- SiB2O5 (#1): r²SCAN calculated smallest direct gap 6.98 eV
- CsFeWO5 (#20): GGA-PBE calculated smallest direct gap 1.41 eV
- Rb2NaGaAs2 (Ibam): HSEsol calculated smallest direct gap 1.54 eV, calculated density 4.01 g/cm³, E_hull (compound itself excluded from the hull) -72 meV atom⁻¹
- AlSeI (Pmn21): HSE calculated smallest direct gap 2.72 eV
- calcium magnesium nitride (CaMg2N2) (#164): GGA-PBE calculated smallest direct gap 2.02 eV; vs measured: band gap 3.25 eV (powder, optical reflectance)
- Sr2PBr (#166): HSEsol calculated smallest direct gap 2.29 eV, calculated density 3.85 g/cm³, E_hull (compound itself excluded from the hull) -51 meV atom⁻¹
- ordered Ba0.5Sr0.5Ag2Se2 (#123): HSEsol calculated smallest direct gap 1.43 eV, calculated density 6.89 g/cm³, E_hull (compound itself excluded from the hull) 51 meV atom⁻¹
- actinium trifluoride (AcF3) (#194): HSE calculated smallest direct gap 9.10 eV
- Cs2C7N10 (#1): HSE calculated smallest direct gap 3.35 eV
- RbScO2 (#166): GGA-PBE calculated smallest direct gap 3.69 eV
- scheelite europium(III) arsenate: r²SCAN calculated smallest direct gap 0.36 eV
- PbSiF6 (I-4): GGA-PBE calculated smallest direct gap 5.73 eV
- K2RuO4 (Pnma): r2SCAN+rVV10 calculated smallest direct gap 1.32 eV
- RbHgF2 (#139): HSE calculated smallest direct gap 3.43 eV
- NaCuBe2As2 (#129): HSEsol calculated smallest direct gap 0.56 eV, calculated density 4.69 g/cm³
- K2Ba2OTe2 (I4/mmm): HSE calculated smallest direct gap 3.30 eV
- CaGa2O(BO3)2 (#155): HSE calculated smallest direct gap 5.79 eV, calculated density 3.14 g/cm³, E_hull (compound itself excluded from the hull) 18 meV atom⁻¹
- NiFe3MoO8 (#8): r2SCAN+U calculated smallest direct gap 0.94 eV
- K2CoH7 (#186): GGA-PBEsol calculated smallest direct gap 2.76 eV
- NaLiTiO3 (C2/m): HSE calculated smallest direct gap 5.10 eV, calculated density 3.47 g/cm³
- LaInSiO5 (C2/c): HSE calculated smallest direct gap 5.65 eV, calculated density 5.68 g/cm³, E_hull (compound itself excluded from the hull) 45 meV atom⁻¹
- manganic hydroxide (Mn(OH)3) (#1): r2SCAN+rVV10 calculated smallest direct gap 0.24 eV
- PCl9 (#5): r2SCAN+rVV10 calculated smallest direct gap 2.53 eV
- SrSiN2 (I-42d): HSE calculated smallest direct gap 4.77 eV; vs measured: SrSiN2 (P21/c): optical gap 4.2 eV (roughly, at an unstated temperature)
- BaCd2Sb2 (#164): HSE calculated smallest direct gap 0.49 eV
- rock salt tin(II) telluride (#225): HSE calculated smallest direct gap 0.18 eV; vs measured: band gap 0.18 eV (rock salt)
- NaNiGaF6 (#149): r2SCAN+U calculated smallest direct gap 5.51 eV
- LiNbN2 (#51): r²SCAN calculated smallest direct gap 1.59 eV
- NbSBr (R3m): HSE calculated smallest direct gap 1.14 eV
- HfSe2S (P21/m): HSE calculated smallest direct gap 1.38 eV, calculated energy gap including spin-orbit interaction 1.10 eV
- Cs4CaCdSe4 (#50): HSE calculated smallest direct gap 3.08 eV
- AlBS3 (#2): HSEsol calculated smallest direct gap 3.47 eV, calculated density 2.27 g/cm³, E_hull (compound itself excluded from the hull) 113 meV atom⁻¹